DFT results

[r2SCAN+U] Hf2GeO6 in P321: density = 8.59 g/cm³
[r²SCAN] V2Be17 in R-3m: density = 2.63 g/cm³, energy above competing phases = -6 meV/atom, cohesive energy = 4.03 eV/atom, states at Fermi level = 0.16 per eV per atom
[r2SCAN+rVV10] La3MoAs5 in P4212: volume = 26.0 Å³ per atom
[the RPA on formation and cohesion (on r2SCAN's orbitals)] Sc2Ir5AlB2 in Cmmm: cohesive energy by the RPA = 6.57 eV per atom, formation energy by the RPA = -0.71 eV per atom
[r²SCAN] LaAl in Cmcm (remark: the magnetic order is undecided): largest atomic moment = 0.04 μB, magnetisation = 0.03 T, size of the spin polarisation at Fermi level = 44 %
[r²SCAN] Tb2InGe2 in P4/mbm: volume = 22.8 Å³ per atom [experiment: volume 22.50 Å³/atom (120 K, diffraction)]
[r²SCAN] Ca3LaAlAs4 in Pbam: density = 4.12 g/cm³, energy above competing phases = 31 meV/atom, cohesive energy = 4.17 eV/atom
[r2SCAN+U] Mn4O5(OH)3 in P-1: calculated least direct gap = 1.14 eV